Simulation summary

- MgZn₂O₃ in Cm, neutral O self-interstitial (Oᵢ), 36-atom supercell, referenced to the pure elements: r2SCAN meta-GGA ΔEf 1.47 eV
- Ga₄AlPN₄ in Imm2: SevenNet-0 (machine-learned potential) formation enthalpy -0.38 eV per atom
- LiTaO₃(010) surface in Cmcm, film thickness 15.0 Å: DFT (PBEsol) surface energy per unit area 3.14 J/m²
- Y2CSe, (11-20) film, about 7 Å thick (on the ordered crystal's own axes), with S for the outermost Se: DFT (PBEsol) average distance from each atom to its closest neighbor 2.401 angstrom, thickness between the outermost atoms 5.788 angstrom, minimum distance d_min from a substitution site to any atom in the rest of the slab 2.762 angstrom
- Ba2HfZrO6 in P4/mmm, Na substituting for Ba, 1 in 6: r2SCAN meta-GGA substitution energy 5.21 eV
- Al6AsP2Sb3 in Pmm2: PET-OMat-S (machine-learned potential) vL (polycrystal) 5.427 km/s, polycrystalline transverse sound velocity 3.098 km/s, Debye temperature from elastic wave velocities 347.6 K
- ordered Sn₀.₅Ge₀.₅O₂(001) surface in P4̄2₁m, film thickness 6.1 Å: AM05 valence band maximum below the vacuum level 7.67 eV
- tetragonal Fe₂B(101) surface, film thickness 8.0 Å: DFT-LDA (remark: doubtful: it includes the strain energy of another functional's geometry) surface energy per unit area 3.50 J/m²
- Si₅GeP₆, two-dimensional structure: HSE06@PBE (remark: doubtful: the result may have an error that comes from the set-up or the analysis) valence band maximum below the vacuum level 6.21 eV
- LaAgCu in P-6m2, (11-20) surface, 6.9 Å film: DFT (PBE) vacuum work function 3.44 eV
- BaSrCuO3 in Imm2: SevenNet-l3i5 (machine-learned potential) G_Hill 45.43 GPa, Young's modulus (Voigt–Reuss–Hill average) 116.3 GPa, Poisson's ratio (Voigt–Reuss–Hill average) 0.280, vL (polycrystal) 5.105 km/s, polycrystalline transverse sound velocity 2.822 km/s, Debye temperature from elastic wave velocities 369.0 K
- V₅B₂Si in Fmmm, vanadium-site Hf (Hf(V)) (3-fold site), 1/20 substitution: r2SCAN+SOC (remark: doubtful: it includes the strain energy of another functional's geometry) substitution energy 1.04 eV
- Hf₂SSe₂Te in P3m1, neutral missing Hf atom (v(Hf)) (next to 3 Se and 3 Te), 24-atom supercell, referenced to the pure elements: MACE-MPA-0 (machine-learned potential) (remark: doubtful: it includes the strain energy of another functional's geometry) ΔEf 4.21 eV
- L10 MnGa in P4/mmm, (110) surface, 13.4 Å film: DFT (PBEsol) net spin moment 1.40 μB per atom
- zinc-blende AlAs in F4̄3m: r2SCAN meta-GGA formation enthalpy -0.63 eV per atom [measured: formation enthalpy -27.8 kcal/mol, or -0.603 eV/atom (298 K)]
- In₃NPAs(112̄0) surface in P3m1, film thickness 6.0 Å: r2SCAN meta-GGA average distance from each atom to its closest neighbor 2.345 angstrom, slab thickness between the outermost nuclei 4.907 angstrom, minimum interatomic distance 2.078 angstrom
- ZrTaC₂ in R3̄m, neutral missing Zr atom (v(Zr)), 28-atom supercell, referenced to the pure elements: optB86b-vdW (remark: doubtful: it includes the strain energy of another functional's geometry) ΔEf 6.39 eV
- MnP-type NiSi(001) surface in Pnma, film thickness 5.6 Å: DFT (PBEsol) density of states within about 0.2 eV of the Fermi energy 0.646 states/eV per atom
- SnO₂(0001) surface in P3₂21, film thickness 10.4 Å: r2SCAN+rVV10 valence band maximum below the vacuum level 7.49 eV [measured: SnO2 (P42/mnm): ionisation energy 7.9 eV (valence band maximum relative to vacuum)]
- alpha-SnO in P4/nmm, two-dimensional structure, 1-layer: DFT-LDA cleavage energy Ecl 0.57 J/m²
- In₂Ga₃As₄Sb(010) surface in Cm, film thickness 4.2 Å: revTPSS (remark: doubtful: it includes the strain energy of another functional's geometry) surface energy per unit area 0.41 J/m²
- Li2HOI in Pnma: MACE-MPA-0 (machine-learned potential) formation enthalpy -1.59 eV per atom
- zinc-blende HgSe(110) surface in F4̄3m, film thickness 4.3 Å: r2SCAN meta-GGA calculated direct gap Eg,dir 1.373 eV [measured: bulk HgSe (F-43m): band gap 0.0 eV (zero-gap material)]
- ordered Hf₀.₅Zr₀.₅O₂(010) surface in P2₁/m, film thickness 5.4 Å: DFT-LDA (remark: doubtful: it includes the strain energy of another functional's geometry) surface energy per unit area 2.09 J/m²
- alpha-cristobalite GeO₂(001) surface, film thickness 9.1 Å: DFT (PBEsol) valence band maximum below the vacuum level 8.13 eV
- Sc₃InAlN₅(010) surface in Imm2, film thickness 9.0 Å: revTPSS calculated VBM–CBM gap 0.97 eV
- VNbO₄(100) surface in Imm2, film thickness 4.0 Å: DFT (PBEsol) maximum local spin moment 1.600 μB
- InGa₂Al₃P₆ in Pm, Ga-site Zn (Zn(Ga)) (site 2 of 2), 1/4 substitution: DFT (PBEsol) lattice parameter a 5.524 angstrom, b 3.885 angstrom, cell parameter along the c axis 11.75 angstrom, ⟨d⟩ from the doped site to its 4 NNs 2.363 angstrom, atomic volume change ΔΩ/Ω0 -0.310 %
- AlGa₃N₂P₂ in P3m1: DFT (PBEsol) (remark: doubtful: the cell and its end members may not have kept one structure) formation energy referenced to the P3m1 phases of Al₂NP and Ga₂NP 31.29 meV atom⁻¹
- zinc-blende CdO(110) surface, film thickness 3.5 Å: DFT (PBE) valence band maximum below the vacuum level 5.64 eV
- FeGa₃ in P4₂/mnm, Fe-site Mn (Mn(Fe)), with 12.5% manganese: DFT (PBEsol) lattice parameter a 6.197 angstrom, cell parameter along the c axis 6.517 angstrom, ⟨d⟩ from the doped site to its 9 NNs 2.449 angstrom, atomic volume change ΔΩ/Ω0 0.399 %
- WMoS₂Se₂ in Cm, two-dimensional structure, 2 monolayers: HSE06@PBE calculated direct gap Eg,dir 1.864 eV [measured: WMoS2Se2 (alloy, P63/mmc): optical gap 1.74 eV (nanostructure, UV-Vis absorbance)]